{"compound": "ScZn₂BiO₆", "space_group": "R3, no. 146", "system": "neutral Sc on the Zn site (site 1 of 2), 40-atom host supercell, chemical potentials taken from the elemental phases", "method": "DFT-PBEsol", "ΔE_f [eV]": -5.39}
{"compound": "RbAuSe(100) slab", "space_group": "Cmcm, no. 63", "system": "6.8 Å thick film", "method": "HISS", "calculated E_g [eV]": 2.95}
{"compound": "In₄Ga₄P₃As₅", "space_group": "P3m1, no. 156", "system": "Al dopant on a Ga site (site 3 of 4), sublattice concentration 1/12", "method": "hybrid DFT (HSE06)", "calculated largest gap near E_F [eV]": 0.681, "calculated electronic gap between occupied and empty levels [eV]": 0.681}
{"compound": "V₂NbTa₂C₅(110) slab", "space_group": "I4/mmm, no. 139", "system": "8.7 Å thick film", "method": "optPBE-vdW", "calculated E_g [eV]": 0.00}
{"compound": "YHfNi(100) slab", "space_group": "P4/nmm, no. 129", "system": "13.3 Å thick film", "method": "DFT-PBEsol", "density of states within about 0.2 eV of the Fermi energy [states/eV per atom]": 1.074}
{"compound": "HfAu₂Al", "space_group": "Fm-3m, no. 225", "system": "Pt dopant on an Au site, sublattice concentration 1/16", "method": "DFT (LDA)", "remark": "doubtful: it includes the strain energy of another functional's geometry", "substitutional energy [eV]": -1.14}
{"compound": "Bi2O2Te", "space_group": "I4/mmm", "system": "Pt substituting for Bi, 1 in 10", "method": "DFT (r2SCAN)", "a [Å]": 3.962, "lattice constant c [Å]": 13.77, "⟨d⟩ from the doped site to its 4 NNs [Å]": 2.664, "relative change in volume per atom [%]": 6.271}
{"compound": "ZrMoSi(100) slab", "space_group": "Pnma, no. 62", "system": "10.4 Å thick film", "method": "BLYP", "remark": "doubtful: it includes the strain energy of another functional's geometry", "E_surf [J m⁻²]": 2.36}
{"compound": "Hf₂ZrIrN", "space_group": "Cmcm, no. 63", "method": "DFT (r2SCAN)", "formation enthalpy [eV per atom]": -1.30}
{"compound": "Zr₅P₂Se₄", "space_group": "C2/m, no. 12", "system": "neutral P on the Se site (6-fold site), periodic cell with 33 atoms", "method": "HISS", "density of states within about 0.4 eV of the Fermi energy [states/eV per atom]": 0.273}
{"compound": "Ca₃Y₃AgS₈", "space_group": "R-3m, no. 166", "system": "neutral Ca vacancy defect, 30-atom host supercell, chemical potentials taken from the elemental phases", "method": "PET-OMat-S (machine-learned potential)", "ΔE_f [eV]": 3.97}
{"compound": "TaRh3", "space_group": "P63/mmc", "system": "(10-10) surface, 9.5 Å film", "method": "DFT-PBEsol", "work function [eV]": 4.53}
{"compound": "MgPt₅Ga", "space_group": "P4/mmm, no. 123", "system": "Al dopant on a Ga site, sublattice concentration 1/4", "method": "r2SCAN+SOC", "density of states within about 0.4 eV of the Fermi energy [states/eV per atom]": 0.723}
{"compound": "PtSiS", "system": "(100)-cut slab, thickness: approx. 9 Å", "method": "DFT-PBEsol", "E_vac − E_CBM [eV]": 4.79}
{"compound": "Ni₃Cu(010) slab", "space_group": "C2/m, no. 12", "system": "7.4 Å thick film", "method": "hybrid DFT (HSE06)", "remark": "doubtful: it includes the strain energy of another functional's geometry", "E_surf [J m⁻²]": 1.36}
{"compound": "WPd2", "space_group": "Immm", "system": "(100) surface, 4.1 Å film", "method": "DFT (LDA)", "remark": "doubtful", "density of states within about 0.2 eV of the Fermi energy [states/eV per atom]": 1.174}
{"compound": "Fr₂Zn₂Te₃(010) slab", "space_group": "C2/m, no. 12", "system": "8.9 Å thick film", "method": "HSE12s", "remark": "doubtful: the cells may differ in a second way, such as a distortion that only some of them made, so their differences needn't come from the stated change", "E_vac − E_VBM [eV]": 4.88}
{"compound": "Co₈Sn", "space_group": "I4/mmm, no. 139", "method": "hybrid DFT (HSE06)", "calculated E_g [eV]": 0.00}
{"compound": "Au₃In₂Sn", "system": "(010)-cut slab, around 8 Å in thickness, indices relative to the ordered structure's axes, outermost In exchanged for Bi", "method": "hybrid DFT (HSE06)", "calculated E_g [eV]": 0.00}
{"compound": "Ga₂STe₂(100) slab", "space_group": "Imm2, no. 44", "system": "6.2 Å thick film", "method": "DFT (LDA)", "E_vac − E_CBM [eV]": 4.13}
{"compound": "Ti₇VSi₈", "space_group": "Pmmm, no. 47", "system": "Ge dopant on a Si site (next to 4 Si, 7 Ti and 1 V), sublattice concentration 1/16", "method": "DFT (r2SCAN)", "density of states within about 0.4 eV of the Fermi energy [states/eV per atom]": 0.581}
{"compound": "Ti₈Si₂C₃N₃", "space_group": "P-3m1, no. 164", "system": "Sn dopant on a Si site, Sn doping level: 16.7%", "method": "hybrid DFT (HSE06)", "density of states within about 0.4 eV of the Fermi energy [states/eV per atom]": 0.251}
{"compound": "Sc₂MnNi₂", "space_group": "C2/m, no. 12", "system": "neutral Mn vacancy defect, 30-atom host supercell, chemical potentials taken from the elemental phases", "method": "DFT-PBEsol", "ΔE_f [eV]": 1.16}
{"compound": "K₃InBr₄(100) slab", "space_group": "I4/mmm, no. 139", "system": "6.5 Å thick film", "method": "r2SCAN+D3(BJ)-ATM", "E_surf [J m⁻²]": 0.16}
{"compound": "Zr₂Co₂Au(100) slab", "space_group": "P4/mbm, no. 127", "system": "6.9 Å thick film", "method": "HSE03", "work function [eV]": 3.54}
{"compound": "Nb₂RhAu₂(110) slab", "space_group": "Immm, no. 71", "system": "9.3 Å thick film", "method": "MS-PBEl", "density of states within about 0.2 eV of the Fermi energy [states/eV per atom]": 0.833}
{"compound": "Mn₇CrCo", "space_group": "Fmm2, no. 42", "method": "MACE-MPA-0 (machine-learned potential)", "formation enthalpy [eV per atom]": 0.02}
{"compound": "NiIn₂", "space_group": "Fddd, no. 70", "method": "DFT (LDA)", "density of states within about 0.4 eV of the Fermi energy [states/eV per atom]": 0.457}
{"compound": "AuAg2In", "space_group": "P-3m1", "method": "DFT (r2SCAN)", "volume per atom [Å³ per atom]": 18.9}
{"compound": "Cs4Au3Ag", "space_group": "Pmm2", "system": "Zn substituting for Ag, 1 in 4", "method": "DFT (r2SCAN)", "substitutional energy [eV]": -0.06}
{"compound": "Ba5Sb2O2", "space_group": "C2/m", "method": "DFT (r2SCAN)", "electron effective mass m* [m0]": 0.87}
{"compound": "ScAl₄N₅", "space_group": "Cm, no. 8", "method": "DD-r2SCANH", "calculated largest gap near E_F [eV]": 4.905, "calculated electronic gap between occupied and empty levels [eV]": 4.905, "lab value": "Al0.8Sc0.2N (alloy, P63mc): band gap = 5.0 eV (film, absorption edge from spectroscopic ellipsometry)"}